{"formula": "monoclinic LiBe2BO3F2", "sg": "C2", "xc": "HSE06 hybrid DFT", "theoretical least direct gap [eV]": 8.26}
{"formula": "Cs2MgCrCl6", "sg": "C2/m", "xc": "r2SCAN+rVV10", "volume [Å³ per atom]": 27}
{"formula": "tetragonal UGeS", "sg": "P4/nmm", "xc": "r2SCAN meta-GGA", "energy given off in reacting with ice [eV per molecule]": 2.54}
{"formula": "orthorhombic AsO2", "sg": "Pnma", "xc": "r2SCAN+rVV10", "energy of formation [eV per atom]": -1.3, "expt.": "As2O4 (phase not stated): formation enthalpy = -176 kcal/mol (298 K)"}
{"formula": "WSe2", "sg": "P-6m2", "xc": "r2SCAN+rVV10", "volume [Å³ per atom]": 23, "expt.": "WSe2 (P63/mmc): volume = 20.15 Å³/atom (diffraction)"}
{"formula": "Mn3AgC", "sg": "Pm-3m", "xc": "r2SCAN meta-GGA", "density [g/cm³]": 7.01, "cohesive energy [eV/atom]": 4.07, "states at Fermi level [per eV per atom]": 0.305}
{"formula": "Mn2NbN3", "sg": "Cc", "xc": "r2SCAN meta-GGA", "volume [Å³ per atom]": 13}
{"formula": "tetragonal Ta2TiGe2", "sg": "P4/mbm", "case": "NSP calculation", "xc": "r2SCAN meta-GGA", "shear modulus [GPa]": 111, "Young's modulus [GPa]": 278}
{"formula": "tetragonal GaMnBa", "sg": "P4/nmm", "xc": "r2SCAN meta-GGA", "remark": "the magnetic order is undecided", "net moment [μB per atom]": 0.0}
{"formula": "K3YIr2O9", "sg": "P63/mmc", "xc": "r2SCAN meta-GGA", "theoretical band gap [eV]": 0.8}
{"formula": "cubic NpCs2Br6", "sg": "Fm-3m", "xc": "r2SCAN+rVV10", "theoretical least direct gap [eV]": 1.73}
{"formula": "tetragonal MnMg2H6", "sg": "I4/mmm", "xc": "r2SCAN meta-GGA", "density [g/cm³]": 2.68, "energy above competing phases [meV/atom]": 35, "cohesive energy [eV/atom]": 2.50, "states at Fermi level [per eV per atom]": 0.23}
{"formula": "orthorhombic Ga4SeS5", "sg": "Pmm2", "xc": "the Wannier-Mott model (on r2SCAN's masses and permittivity)", "remark": "by the Wannier-Mott model", "theoretical binding energy of the exciton that the optical gap counts [eV]": 0.07}
{"formula": "2H-MnBaO3", "sg": "P63/mmc", "case": "double counting: following, kelvin: 600", "xc": "PBEsol+DMFT at 600 K, paramagnetic", "gap of the paramagnet by DMFT [eV]": 1.3, "paramagnet's largest lasting local moment along one axis by DMFT [μB]": 2.9, "largest instantaneous local moment along one axis by DMFT [μB]": 3.08}
{"formula": "rhombohedral TaRbO3", "sg": "R3m", "xc": "r2SCAN meta-GGA", "volume [Å³ per atom]": 13, "expt.": "TaRbO3 (C2/m): volume = 16.53 Å³/atom (diffraction)"}
{"formula": "tetragonal Ir9Lu4Ge4", "sg": "I4/mmm", "xc": "DFT (PBE)", "energy of formation [eV per atom]": -0.6}